Calculated properties

Formula & Symmetry & System & Functional & Remark & Maximum zone-center phonon frequency (no LO-TO splitting) [cm⁻¹] & measured \\
\hline
vacancy-ordered double perovskite cesium hexachloroplumbate(IV) & - & - & DFT-PBEsol & without LO-TO splitting & 265 & - \\
HfZrGeSi & P4/mmm & - & DFT-r2SCAN & without LO-TO splitting & 342 & - \\
In2AlP3 & I-4m2 & - & DFT-PBEsol & without LO-TO splitting & 406 & - \\
γ-magnesium silver antimonide & - & at 3 GPa & PET-OMAD-S (machine-learned potential) & without LO-TO splitting & 196 & - \\
hcp strontium & - & - & PET-OMAD-S (machine-learned potential) & without LO-TO splitting & 97 & - \\
fluorite cadmium fluoride & Fm-3m, cubic & +1.6% biaxial strain in the (001) plane & DFT-PBEsol & without LO-TO splitting & 315 & unstrained CdF2 (Fm-3m): highest zone-centre phonon = 315 cm⁻¹ (300 K, Raman scattering) \\
lead metaniobate & P-31m, trigonal & - & PET-MAD-S 1.6 (machine-learned potential) & without LO-TO splitting & 726 & - \\
HfZr2TiN4 & P4/mmm & - & PET-OMat-S (machine-learned potential) & without LO-TO splitting & 513 & - \\
Pb3Se2Te & P-3m1, trigonal & - & DFT-PBEsol & without LO-TO splitting & 142 & - \\
lithium fluoride & Fm-3m, cubic & - & PET-OMAD-S (machine-learned potential) & without LO-TO splitting & 288 & highest zone-centre phonon = 305.2 cm⁻¹ \\
FeSi-type TcSi & - & - & PET-OMAD-S (machine-learned potential) & without LO-TO splitting & 441 & - \\
W2Co & Fm-3m, cubic & - & DFT-PBE & without LO-TO splitting & 183 & - \\
TaSiC2 & R3m, rhombohedral & - & PET-OMAD-S (machine-learned potential) & without LO-TO splitting & 755 & - \\
A15 AuZr3 & - & - & DFT-PBEsol & without LO-TO splitting & 240 & - \\
wurtzite gallium nitride & - & -0.75% biaxial strain in the (0001) plane & DFT-PBEsol & without LO-TO splitting & 684 & unstrained GaN (P63mc): highest zone-centre phonon = 692 cm⁻¹ (300 K, inelastic x-ray scattering) \\
ZrVGe2 & P4/mmm & - & DFT-r2SCAN & doubtful; without LO-TO splitting & 299 & - \\
Cu3Au-type Pb3Na & - & - & DFT-PBE & without LO-TO splitting & 134 & - \\
lithium niobite (LiNbO2) & - & - & DFT-PBEsol & without LO-TO splitting & 706 & - \\
Al5Cu & P2/m, monoclinic & - & DFT-PBEsol & without LO-TO splitting & 344 & - \\
matlockite (PbFCl) & - & - & DFT-PBEsol & without LO-TO splitting & 288 & - \\
ordered ZnS0.5Se0.5 & P3m1, trigonal & - & DFT-PBEsol & without LO-TO splitting & 302 & - \\
fluorite-type nickel disilicide & - & at 4 GPa & DFT-r2SCAN & without LO-TO splitting & 349 & - \\
Cu2O & Pn-3m & at 12 GPa & DFT-PBEsol & without LO-TO splitting & 741 & Cu2O (cuprite, Pn-3m) at ambient pressure: highest zone-centre phonon = 605 cm⁻¹ (single crystal, infrared reflectance with Kramers-Kronig transformation) \\
rock-salt zirconium carbide & Fm-3m, cubic & - & DFT-PBEsol & without LO-TO splitting & 442 & zone-centre TO phonon = 13 THz (zone-centre optical mode, TO and LO not distinguished) \\